Computed values

Crystal & Symmetry & Case & experiment & Functional & Remark & Atomic volume [Å³/atom] \\
\hline
Nb$_3$Te$_2$ & #139 & - & - & r2SCAN+D3(BJ) & - & 22.2 \\
B$_4$P$_3$Sb & #38 & - & - & SevenNet-l3i5 (machine-learned potential) & - & 13.2 \\
Fe$_5$Co$_2$Ni & #131 & - & - & DFT (PBEsol) & - & 11.0 \\
YWN$_3$ & #15 & at 7.5 gigapascals & - & HSE06 hybrid DFT & - & 13.7 \\
CrB-type YGe & Cmcm & - & - & BEEF-vdW & - & 22.9 \\
LiRhSe$_2$ & #164 & at 4 gigapascals & - & HSE06 hybrid DFT & - & 16.8 \\
Sn$_5$Pb$_4$Si$_3$ & #156 & at 0.5 gigapascals & - & r2SCAN meta-GGA & - & 32.7 \\
CrNi$_2$Al & #221 & - & - & DFT (PBEsol) & not the ground state & 11.7 \\
Tl$_2$MgFCl$_3$ & #71 & - & - & CHGNet 0.3.0 (machine-learned potential) & - & 25.6 \\
SrLa2Al2Ge4 & P1 & P1 order & - & r2SCAN meta-GGA & - & 23.6 \\
magnetite (ferrosoferric oxide) & #227 & uniaxial strain ε = +2% along [110] & unstrained Fe3O4 (Fd-3m): volume 10.56 Å³/atom (diffraction) & MACE-MPA-0 (machine-learned potential) & - & 11.5 \\
monoclinic AlNbO4 & C2/m & -0.75% uniaxial strain along [010] & - & PET-MAD-S 1.6+D3(BJ) (machine-learned potential) & - & 11.6 \\